DFT (r2SCAN) gives Hf₂Mn₄InGa₂C₃ in Cmcm, orthorhombic a volume of 13.3 Å³/atom.

DFT (r2SCAN) gives CoIrBe2 in Fm-3m (no spin) a volume of 9.7 Å³/atom.

r²SCAN+U predicts that MnCrVO₆ in Pc, monoclinic has a volume of 9.7 Å³/atom.

DFT (r2SCAN) gives GeIr₂O₆ in P2/c, monoclinic a volume of 10.2 Å³/atom.

r²SCAN+rVV10 predicts that NbSe₅ in Cmcm, orthorhombic has a volume of 24.9 Å³/atom.

DFT (r2SCAN) gives Nb₆C in P-1, triclinic a volume of 16.4 Å³/atom.

DFT (r2SCAN) predicts that Mo₇S₈ in P-1, triclinic has a volume of 18.0 Å³/atom.

DFT (r2SCAN) predicts that Pt₂MoO₇ in P2₁/c, monoclinic has a volume of 11.0 Å³/atom.

DFT (r2SCAN) gives Ca₂W₃Si₄ in P2₁/c, monoclinic a volume of 16.6 Å³/atom.

r²SCAN+rVV10 predicts that NiAuSn₂Bi₄ in Aea2, orthorhombic has a volume of 25.9 Å³/atom.

r²SCAN+rVV10 predicts that Cu₅(BO₃)Se in C2/m, monoclinic has a volume of 13.8 Å³/atom.

DFT (r2SCAN) predicts that MnFeAs in P-62m has a volume of 14.2 Å³/atom. Experiment gives MnFeAs (P-62m) a volume of 13.38 Å³/atom (diffraction).

DFT (r2SCAN) predicts that Ba₃Ca₂O₅ in P-3m1, trigonal has a volume of 17.7 Å³/atom.

DFT (r2SCAN) gives YCoHfN₃ in Pnma, orthorhombic a volume of 12.3 Å³/atom.

DFT (r2SCAN) gives Sr₃SnOSe₄ in Pa-3, cubic a volume of 27.0 Å³/atom.

r²SCAN+rVV10 predicts that CuCoIn₂Se₅ in Cmcm, orthorhombic has a volume of 21.6 Å³/atom.

DFT (r2SCAN) gives BaGa₂TiO₆ in R-3m, rhombohedral a volume of 11.9 Å³/atom.

DFT (r2SCAN) gives Ba₂OsC₂ in Fmmm, orthorhombic a volume of 22.9 Å³/atom.

r²SCAN+U gives In₃MoO₆ in Ibca, orthorhombic a volume of 13.0 Å³/atom.

DFT (r2SCAN) predicts that GeN in Pnnm, orthorhombic has a volume of 14.7 Å³/atom.

DFT (r2SCAN) predicts that BaV₃Rh₅ in Pnma, orthorhombic has a volume of 16.8 Å³/atom.

r²SCAN+rVV10 gives ScSiBi₄ in P-3, trigonal a volume of 30.2 Å³/atom.

r²SCAN+rVV10 gives AuRhGe2S6 in Pc a volume of 20.9 Å³/atom.

DFT (r2SCAN) predicts that CuGaAl₂O₅ in C2/m, monoclinic has a volume of 10.1 Å³/atom.